First-principles data

Li₂Zn₄O₅ (I4̄) | HSE06 | magnetic moment per atom: 0.00 μB/atom
bismuth disulfide (C2/m) | r2SCAN+D4 | ΔE_f: -0.36 eV per atom
LiPb2 (I41/amd) | r2SCAN | solar absorptance α_s (flat surface): 22 % | Q_LSP (−ε′/ε″) at 300 nm: 1.25 | reflectivity at 300 nm: 63 % | light transmittance τ_v of a layer of thickness 10 nm under daylight illumination: 20 %
Na3AlP2 (Ibam) | HSE06 | theoretical smallest direct band-gap energy E_g,dir: 2.35 eV
LiScPtSn (F-43m) | r2SCAN+rVV10 | DOS effective mass of electrons m_de: 4.22 m_0 | smallest principal value of the conduction-band effective mass tensor: 1.45 m_0 | effective electron mass m_n* in the direction of largest mass: 1.45 m_0 | energy separation to the next conduction band at the CBM: 0.87 eV | hole DOS mass: 2.20 m_0 | smallest principal effective mass of holes: 0.35 m_0
Sr₂ScO₃Cl (P4/nmm) | r2SCAN+rVV10 | crystal density: 4.35 g/cm³ | energy relative to competing phases: -14 meV per atom | cohesive energy of the solid: 5.96 eV per atom
Tl₂Cu₂HfSe₄ (C222) | r2SCAN+rVV10 | cell volume per atom: 24.7 Å³ per atom
potassium calcium iodide (R3c) | r2SCAN+rVV10 | magnetic moment per atom: 0.00 μB/atom
SnO (Pca21) | r2SCAN, of the electrons alone | double refraction: 0.038 | index of refraction: 2.487; vs measured: SnO (P4/nmm): refractive index 2.78 (at 589 nm)
ZrSnF₆ (Fm3̄m) | r2SCAN | crystal density: 3.13 g/cm³ | energy relative to competing phases: 82 meV per atom | cohesive energy of the solid: 5.13 eV per atom; vs measured: ZrSnF6 (phase not stated): density 4.21 g/cm³ (298 K)
CaGaN (P4/nmm) | PBEsol | electrical resistivity at 300 K: 13.5 μΩ-cm
thallium antimony sulfide (C2/c) | r2SCAN, averaged at 300 K | average hole effective mass: 0.55 m_0
W₂BeB₃ (Pmm2) | PBEsol | crystal density: 12.71 g/cm³ | D(E_F): 0.32 per eV per atom
ScNbH4 (P4/mmm) | phonons alone in PBEsol, at 300 K | 300 K mean free path of conduction electrons: 9.1 nm
NbSe₂Br₂ (C2/m) | r2SCAN+rVV10 | cell volume per atom: 25.7 Å³ per atom; vs measured: volume 25.58 Å³/atom (293 K, diffraction)
TlGeBr₃ (R3̄) | r2SCAN | maximum phonon frequency ω_max at the Gamma point (no NAC): 219 cm-1 | position of the strongest Raman peak between 120 and 400 cm⁻¹: 203 cm-1 | dS/dΩ of the strongest Raman line within 120–400 cm⁻¹: 764.2 10⁻⁹ per cm and steradian | differential Raman cross-section per unit volume summed over all non-LO lines between 120 and 400 cm⁻¹: 947.0 10⁻⁹ per cm and steradian | peak area of the strongest Raman mode in the 120–400 cm⁻¹ region normalized to the area of the entire spectrum: 23 %
LaPtSb (P63/mmc) | r2SCAN+rVV10 | ΔE_f: -1.32 eV per atom
indium sulfide bromide (Pmmn) | optB86b-vdW | cell volume per atom: 26.4 Å³ per atom
KPtZn (P4/nmm) | r2SCAN | cell volume per atom: 24.4 Å³ per atom
scandium vanadate (P2/c) | the Bethe-Salpeter equation (on r2SCAN's bands) | Bethe-Salpeter binding energy E_b of the first singlet exciton: 0.666 eV | E(first bright exciton) − E(S_1): 0.000 meV | total oscillator strength of the first bright excitonic transition: 0.17 per nm³ | energy of the lowest singlet exciton relative to the lowest triplet: 114.6 meV
ordered Rb₀.₂₅Na₀.₇₅MgF₃ (Im3̄) | r2SCAN | crystal density: 3.38 g/cm³ | energy relative to competing phases: 14 meV per atom | cohesive energy of the solid: 4.57 eV per atom
Ba2NiVS6 (P-3m1) | PBEsol | ΔE_f: -1.24 eV per atom
Rb2HfBr6 (P-3m1) | r2SCAN+rVV10 | DOS effective mass of electrons m_de: 5.26 m_0 | smallest principal value of the conduction-band effective mass tensor: 1.95 m_0 | effective electron mass m_n* in the direction of largest mass: 4.43 m_0 | energy separation to the next conduction band at the CBM: 0.12 eV | hole DOS mass: 3.69 m_0 | smallest principal effective mass of holes: 1.70 m_0
HoScB₄ (Immm) | r2SCAN | r2SCAN square-wire resistivity ρ (w = 8 nm, T = 300 K): 24.2 μΩ-cm